Simulation summary

- ordered Cd0.5Zn0.5S (space group P3m1): DFT-PBEsol theoretical E_gap 1.3 eV
- zinc-blende gallium(III) antimonide, (110) face, 17.6 Å thick layer: DFT-PBE theoretical E_gap 0.4 eV; vs measured: bulk GaSb (zincblende, F-43m): band gap 0.7 eV (300 K)
- Br6 Cd1 Ge1, sheet: DFT-PBEsol theoretical E_gap 1.6 eV
- caesium magnesium chloride, (11-20) film, roughly 7 angstroms thick, using the ordered phase's crystallographic axes, outermost chlorine atoms replaced by iodine: DFT-PBE theoretical E_gap 3.4 eV
- CsCl-type RuSi (space group Pm-3m), (110) surface, 8.2 Å film: DFT-PBEsol theoretical E_gap 0.0 eV; vs measured: bulk RuSi (P213): band gap 0.26 eV (electrical transport)
- Mg2 S3 Se3 Sn1 Zn3 (space group P31m), (10-10) face, 18.1 Å thick layer: HSE06@PBE theoretical E_gap 1.9 eV
- Co1 Ni1 W2 (space group Pmmm), (110) face, 8.6 Å thick layer: DFT-PBE theoretical E_gap 0.0 eV
- ScInO3 (space group R3c), (11-20) surface, 8.0 Å film: vdW-DF-cx theoretical E_gap 2.4 eV
- magnesium monoxide (space group F-43m), (110) face, 11.2 Å thick layer: HSE06@PBE theoretical E_gap 4.6 eV; vs measured: bulk MgO (magnesia, Fm-3m): band gap 7.8 eV
- Fe1 Li1 N1 (space group P63mc), (11-20) face, 8.8 Å thick layer: PW91 (remark: doubtful) theoretical E_gap 0.0 eV
- diamond cubic elemental silicon (space group Fd-3m), (001) face, 21.7 Å thick hydrogen-passivated film: DFT-PBE theoretical E_gap 0.9 eV; vs measured: bulk Si (adamantine, Fd-3m): band gap 1.12 eV (300 K)
- O6 Pb2 Sn1 Ti1 (space group I4/m): DFT-PBE theoretical E_gap 2.2 eV
- lithium calcium germanate (space group I-42m), (100) face, 10.3 Å thick layer: DFT-PBE theoretical E_gap 3.6 eV
- ordered Cd0.25Zn0.75Te (space group Pm): DFT-HSE06 theoretical E_gap 2.0 eV
- ordered In0.5Ga0.5Sb (space group P3m1): r²SCAN+D4 theoretical E_gap 0.0 eV; vs measured: In0.5Ga0.5Sb (alloy, F-43m): band gap 0.34 eV
- cerium tritelluride (space group Cmcm): DFT (LDA) theoretical E_gap 0.0 eV
- PbGeSe2 (space group Pmc21): HSE06@PBE theoretical E_gap 1.1 eV
- RuB2 (space group Pmmn), (100) surface, 7.1 Å film: optB88-vdW theoretical E_gap 0.0 eV; vs measured: bulk RuB2 (orthorhombic layered, puckered boron honeycomb, Pmmn): band gap 0 eV (metallic, no gap)
- S1 Se1 W1 (space group P-3m1), sheet, number of layers: 2: HSE06@PBE theoretical E_gap 1.6 eV; vs measured: S1 Se1 W1 (P3m1): optical gap 1.89 eV (film, 1 layer, 4 K, reflectance contrast and photoluminescence)
- zinc-blende CdS (space group F-43m), (110) surface, 8.4 Å film: PBE+D3(BJ) theoretical E_gap 1.6 eV; vs measured: bulk CdS (cubic, F-43m): band gap 2.41 eV
- As1 Co3 Mn3 P2 (space group P-62m): DFT-r2SCAN theoretical E_gap 0.0 eV
- C3 Ge3 Si4 Sn2 (space group Cm): DFT-r2SCAN theoretical E_gap 0.0 eV
- C40 NbSi2 (space group P6222), (0001) surface, 10.9 Å film: DFT (LDA) theoretical E_gap 0.0 eV; vs measured: bulk NbSi2 (P6222): band gap 0 eV (a metal, no gap)
- Cd1 Mg1 O4 Zn2 (space group Amm2): DFT-PBE theoretical E_gap 0.8 eV